r2SCAN+D4 predicts that As<sub>2</sub>SeTe<sub>2</sub> [#166] has a compression modulus of 33 GPa.
r²SCAN gives BaDyCuTe3 [Cmcm] a compression modulus of 39 GPa.
GGA-PBEsol predicts that SbSnTi<sub>6</sub> [#200] has a compression modulus of 128 GPa.
r²SCAN gives CaLuMn<sub>4</sub>Si<sub>4</sub> [#123] a compression modulus of 85 GPa.
r²SCAN gives AgErMg [#189] a compression modulus of 65 GPa.
r²SCAN predicts that Ni<sub>9</sub>Re<sub>7</sub> [#139] has a compression modulus of 295 GPa.
r²SCAN predicts that Ru<sub>2</sub>Si [#62] has a compression modulus of 281 GPa.
r²SCAN predicts that tungsten aluminum boride MAB phase has a compression modulus of 245 GPa.
r²SCAN predicts that KPrSe<sub>4</sub>Si [#4] has a compression modulus of 21 GPa.
r²SCAN gives Ag2Au3Ga [C2/c] a compression modulus of 120 GPa.
r²SCAN predicts that Ga2SnTe [I-42d] has a compression modulus of 44 GPa.
r²SCAN gives In<sub>2</sub>Sc [#65] a compression modulus of 68 GPa.
r²SCAN gives osmium digermanide [#12] a compression modulus of 181 GPa.
r²SCAN gives Cu2MnAl-type AlCoMn<sub>2</sub> a compression modulus of 129 GPa.
r2SCAN+U gives BO<sub>9</sub>V<sub>5</sub> [#36] a compression modulus of 134 GPa.
r²SCAN gives rhombohedral perovskite lanthanum aluminate a compression modulus of 201 GPa. Measurements on LaAlO3 (R-3c) find a bulk modulus of 195.8 GPa (average of Carpenter et al.'s measured elastic constants).
r²SCAN gives Ca<sub>2</sub>InN<sub>4</sub>P [#4] a compression modulus of 119 GPa.
r²SCAN gives Ga<sub>4</sub>Ti<sub>2</sub>Zr [#139] a compression modulus of 124 GPa.
GGA-PBEsol gives TiNiSb [F-43m] a compression modulus of 141 GPa.
r²SCAN gives BaCaMgP<sub>2</sub> [#36] a compression modulus of 47 GPa.
r²SCAN gives Mn<sub>2</sub>Rh [#139] a compression modulus of 133 GPa.
r²SCAN predicts that GeHTi<sub>2</sub> [#140] has a compression modulus of 149 GPa.
r2SCAN+rVV10 gives Bi<sub>2</sub>GeO<sub>5</sub> [#62] a compression modulus of 84 GPa.
r²SCAN predicts that MgN<sub>2</sub>Ti [#166] has a compression modulus of 218 GPa.
r²SCAN predicts that HfO<sub>4</sub>V [#13] has a compression modulus of 246 GPa.
r²SCAN predicts that antiperovskite Li3OBr [Pm-3m] has a compression modulus of 53 GPa.
r²SCAN predicts that KV3O7 [C2/m] has a compression modulus of 73 GPa.
r²SCAN predicts that alpha-thorium dicarbide has a compression modulus of 124 GPa.
r²SCAN gives Ag<sub>2</sub>HgO<sub>2</sub> [#96] a compression modulus of 54 GPa.
r²SCAN gives α-zinc sulfate a compression modulus of 80 GPa.
r²SCAN gives AcGe3 [P63/mmc] a compression modulus of 66 GPa.
r²SCAN gives Cu<sub>4</sub>Pt<sub>3</sub>Zn [#71] a compression modulus of 197 GPa.